At the r²SCAN level, tetragonal Li₂MnSnSe₄ in I4̄, tetragonal (under biaxial strain of +3% in the (110) plane) shows a volume of 26 Å³ per atom.
When CdO (Fm-3m) is measured, the volume is 12.95 Å³/atom (diffraction). At the r²SCAN level, zinc-blende CdO shows a volume of 17 Å³ per atom.
At the PBEsol level, trigonal SnCd₃STe₃ in P3m1, trigonal shows a formation energy of -0.3 eV per atom.
According to TASK, triclinic Al₂SSeTe in P1, triclinic (ordered P1 structure with 62% unlike-atom pairs) has an onset of strong absorption (10 per μm) of 4.492 eV, a reflectance at 589 nm of 15.23 %, a refractive index at 589 nm of 2.280, an extinction coefficient at 589 nm of 0.000, a refractive index at 193 nm of 2.590 and an extinction coefficient at 193 nm of 1.637.